Computed values

When cubic barium iron hafnium oxide (Ba$_4$Fe$_3$HfO$_{12}$) (Im$\bar{3}$, No. 204) is calculated with DFT-r2SCAN, the calculated band gap is 0.92 eV.
We ran DFT-r2SCAN on rhombohedral Li-Ir-Ga compound Li$_6$Ir$_2$Ga$_3$ (R$\bar{3}$m, No. 166) and found that its calculated band gap is 0.00 eV.
When tetragonal yttrium silver telluride (YAgTe$_2$) (P$\bar{4}$2$_1$m, No. 113) is calculated with DFT-HSE06, the calculated band gap is 1.44 eV.
We ran r2SCAN+rVV10 on hexagonal lithium calcium arsenide (LiCaAs) (P$\bar{6}$2m, No. 189) and found that its calculated band gap is 1.65 eV.
We ran r2SCANh on orthorhombic hafnium zirconium oxide (HfZr$_2$O$_6$) (Immm, No. 71) and found that its calculated band gap is 4.85 eV.
We ran DFT-HSE06 on Na2Hg(CO3)2 (R-3) and found that its calculated band gap is 3.38 eV.
When monoclinic Al$_2$Li$_2$SeS$_3$ (Pc, No. 7) is calculated with an optimally tuned hybrid with spin-orbit coupling, the calculated band gap is 6.07 eV.
When cubic InBa$_3$S$_4$Br (P$\bar{4}$3m, No. 215) is calculated with DFT-HSE06, the calculated band gap is 3.94 eV.
We ran DFT-HSE06 on BaSrF4 (R-3m) and found that its calculated band gap is 8.73 eV.
We ran r2SCAN+D4 on monoclinic NbIBr$_3$ (Cc, No. 9) and found that its calculated band gap is 0.39 eV.
We ran DFT-PBE on tetragonal copper aluminum iodide (CuAlI$_4$) (P$\bar{4}$2c, No. 112) and found that its calculated band gap is 2.26 eV.
We ran DD-r2SCANH on KClO4 (P41212) and found that its calculated band gap is 11.02 eV. In experiments on KClO4 (Pnma), the band gap is 6.0 eV (approximate value).
We ran DFT-r2SCAN on NiPdF6 (R-3) and found that its calculated band gap is 1.43 eV.
When tetragonal BiF$_5$ (bismuth pentafluoride) (P4bm, No. 100) is calculated with r2SCAN+D4, the calculated band gap is 1.41 eV.
We ran DFT-HSE06 on orthorhombic CaHfO$_3$ (calcium hafnate) (Cmcm, No. 63) and found that its calculated band gap is 4.70 eV.
We ran r2SCAN+U+rVV10 on VI2 (Fd-3m) and found that its calculated band gap is 2.79 eV.
We ran DFT-HSE06 on orthorhombic InO(OH) (indium oxyhydroxide) (Pmn2$_1$, No. 31) and found that its calculated band gap is 3.55 eV. When it is measured, the optical gap is 3.7 eV (at an unstated temperature, by diffuse reflectance, on a powder).
When monoclinic copper titanium oxide (Cu$_2$TiO$_3$) (Cm, No. 8) is calculated with DFT-HSE06, the calculated band gap is 2.40 eV.
We ran DFT-PBE on tetragonal V$_2$O$_3$ (vanadium sesquioxide) (I4$_1$/amd, No. 141) and found that its calculated band gap is 0.11 eV. Experimentally, V2O3 (monoclinic, antiferromagnetic insulator, C2/c) has a band gap of 0.75 eV (single crystal, optical conductivity).
When tetragonal CsSnBr$_3$ (cesium tin bromide) (P4/mbm, No. 127) is calculated with DFT-HSE06, the calculated band gap is 0.92 eV.
When tetragonal Th$_3$Bi$_4$O$_8$S$_4$ (I4/mmm, No. 139) is calculated with DFT-HSE06, the calculated band gap is 1.30 eV.
When tetragonal SnH$_4$ (stannane) (I4/mmm, No. 139) is calculated with DFT-HSE06, the calculated band gap is 2.27 eV.
We ran DFT-HSE06 on orthorhombic lithium chromium hafnium oxide (LiCrHfO$_4$) (Imma, No. 74) and found that its calculated band gap is 4.74 eV.
We ran GW (G0W0 from r2SCAN) on tetragonal ZnSO$_4$ (zinc sulfate) (I$\bar{4}$, No. 82) and found that its calculated band gap is 8.45 eV.